DFT results

NbSe2, sheet by LDA (VWN) (remark: doubtful) → density of states N(E) averaged over approximately E_F ± 0.4 eV 0.717 states/eV per atom
Ni4BiAs3P4 (space group P1) by r2SCAN → density of states N(E) averaged over approximately E_F ± 0.4 eV 0.259 states/eV per atom
cubic PdSb₂ (space group Pa3̄), germanium substitutional on antimony, 12.5% Ge substitution by PBE → density of states N(E) averaged over approximately E_F ± 0.4 eV 0.401 states/eV per atom
Sn2Si3Ge5 (space group Cm), Sb substituting for Sn (site 2 of 2), 1 in 6 by PBE → density of states N(E) averaged over approximately E_F ± 0.4 eV 0.160 states/eV per atom
α-SnO (space group P4/nmm) by rev-vdW-DF2 → density of states N(E) averaged over approximately E_F ± 0.4 eV 0.036 states/eV per atom
orthorhombic PtSi, tin substitutional on silicon, 25% Sn substitution by r2SCAN → density of states N(E) averaged over approximately E_F ± 0.4 eV 0.249 states/eV per atom
hexagonal MoTiTe₄ (space group P6̄m2), +1.5% biaxial strain in the (0001) plane by LDA → density of states N(E) averaged over approximately E_F ± 0.4 eV 0.397 states/eV per atom
ScTaAl2Si2 (space group C2) by PBEsol → density of states N(E) averaged over approximately E_F ± 0.4 eV 0.668 states/eV per atom
B2 AlCo (space group Pm3̄m), chromium substitutional on aluminum, substituted fraction x = 1/16 by PBEsol → density of states N(E) averaged over approximately E_F ± 0.4 eV 0.607 states/eV per atom, spin polarization near E_F 27.30 %, net spin magnetic moment per cell 3.622 Bohr magnetons, max. atomic spin moment m_s 1.995 Bohr magnetons
trigonal Pt₃S₂Se₄ (space group P3̄m1) by r2SCAN → density of states N(E) averaged over approximately E_F ± 0.4 eV 0.178 states/eV per atom
monoclinic Sn₂CGe (space group Cm), gallium substitutional on tin (next to 1 C), substituted fraction x = 1/18 by r2SCAN → density of states N(E) averaged over approximately E_F ± 0.4 eV 0.080 states/eV per atom
orthorhombic TiZr₃N₂ (space group Amm2), neutral nitrogen monovacancy (next to 2 Ti and 4 Zr), 24-atom host supercell by PBE → density of states N(E) averaged over approximately E_F ± 0.4 eV 0.662 states/eV per atom
tetragonal V₂H (space group I4₁/amd), nitrogen substitutional on hydrogen, 25% N substitution by PBEsol → density of states N(E) averaged over approximately E_F ± 0.4 eV 0.580 states/eV per atom
monoclinic Al₆NbTa (space group C2/m), neutral niobium antisite on the aluminum site (next to 8 Al, 3 Nb and 1 Ta), 24-atom host supercell by MS2 → density of states N(E) averaged over approximately E_F ± 0.4 eV 0.315 states/eV per atom
face-centered cubic Au by PW91 → density of states N(E) averaged over approximately E_F ± 0.4 eV 0.303 states/eV per atom, Hill-averaged shear modulus G_H 21.01 GPa, E_VRH 59.87 GPa, stiffness matrix element C11 145.0 GPa, stiffness matrix element C12 127.2 GPa; vs lab value: shear modulus = 27 GPa, Young's modulus = 80 GPa (fcc, 298 K), C11 = 186 GPa (fcc, single crystal, 298 K), C12 = 157 GPa (single crystal, 298 K, adiabatic)
cubic SnCuLi₂ (space group F4̄3m), nickel substitutional on copper, 12.5% Ni substitution by r2SCAN → density of states N(E) averaged over approximately E_F ± 0.4 eV 0.278 states/eV per atom
orthorhombic CrV₂Cs₃F₁₂ (space group Amm2) by PBEsol → density of states N(E) averaged over approximately E_F ± 0.4 eV 0.352 states/eV per atom, spin polarization near E_F 100 %, max. atomic spin moment m_s 2.358 Bohr magnetons, energy of mixing ΔE_mix (reference states: CsVF₄ and CsCrF₄, both in space group P6̄2m) 0.476 meV per atom
monoclinic Ti₂ZrN₃ (space group P2/m), neutral nitrogen monovacancy (site 1 of 4), 24-atom host supercell by LDA → density of states N(E) averaged over approximately E_F ± 0.4 eV 0.411 states/eV per atom
hexagonal Sn₃CuAu₂ (space group P6₃/mcm) by PBE → density of states N(E) averaged over approximately E_F ± 0.4 eV 0.353 states/eV per atom
TiAl3 (space group C2/m) by SCAN → density of states N(E) averaged over approximately E_F ± 0.4 eV 0.548 states/eV per atom
tetragonal Co₃S₄ (space group I4₁/amd), neutral cobalt antisite on the sulfur site, 28-atom host supercell by r2SCAN → density of states N(E) averaged over approximately E_F ± 0.4 eV 0.551 states/eV per atom, spin polarization near E_F -28.12 %, net spin magnetic moment per cell 8.665 Bohr magnetons, max. atomic spin moment m_s 2.088 Bohr magnetons
YNi2B2C (space group I4/mmm), neutral C vacancy, 30-atom cell by r²SCAN+rVV10 → density of states N(E) averaged over approximately E_F ± 0.4 eV 0.391 states/eV per atom
Ti2C (space group Fd-3m) by PBEsol → density of states N(E) averaged over approximately E_F ± 0.4 eV 0.527 states/eV per atom
PdNiTe2Se2 (space group P2/m), In substituting for Pd, 1 in 4 by PBE → density of states N(E) averaged over approximately E_F ± 0.4 eV 0.516 states/eV per atom
orthorhombic Ti₃HfN₄ (space group Pmmm), phosphorus substitutional on nitrogen (site 2 of 3), 25% P substitution by PBE → density of states N(E) averaged over approximately E_F ± 0.4 eV 0.491 states/eV per atom
rhombohedral Ni₃Si (space group R3̄m), gold substitutional on nickel, 16.7% Au doping, +1.2% biaxial strain in the (111) plane by revPBE → density of states N(E) averaged over approximately E_F ± 0.4 eV 0.503 states/eV per atom
orthorhombic Ni₆Pt₃Fe₂Mn (space group Pmm2) by PBE → density of states N(E) averaged over approximately E_F ± 0.4 eV 0.824 states/eV per atom, spin polarization near E_F -32.18 %, max. atomic spin moment m_s 3.430 Bohr magnetons
AuCuSn8 (space group C222) by PBE+D3(BJ) → density of states N(E) averaged over approximately E_F ± 0.4 eV 0.432 states/eV per atom
Cu3Au-type AuAg₃ by r2SCAN → density of states N(E) averaged over approximately E_F ± 0.4 eV 0.262 states/eV per atom, Hill-averaged shear modulus G_H 30.18 GPa, E_VRH 83.28 GPa, maximum zone-centre vibrational frequency of the computational cell 159.9 cm⁻¹, ΔE_mix vs. Fm3̄m Ag and Fm3̄m Au -58.19 meV per atom, Poisson's ratio (Hill) 0.380
orthorhombic W₂VN₃ (space group Amm2) by r²SCAN+SOC → density of states N(E) averaged over approximately E_F ± 0.4 eV 0.477 states/eV per atom
orthorhombic Cd₄La (space group Fmmm) by r²SCAN+D3(BJ) → density of states N(E) averaged over approximately E_F ± 0.4 eV 0.632 states/eV per atom
BaN2 (space group C2/c), Se substituting for N, 1 in 16 by LDA → density of states N(E) averaged over approximately E_F ± 0.4 eV 0.528 states/eV per atom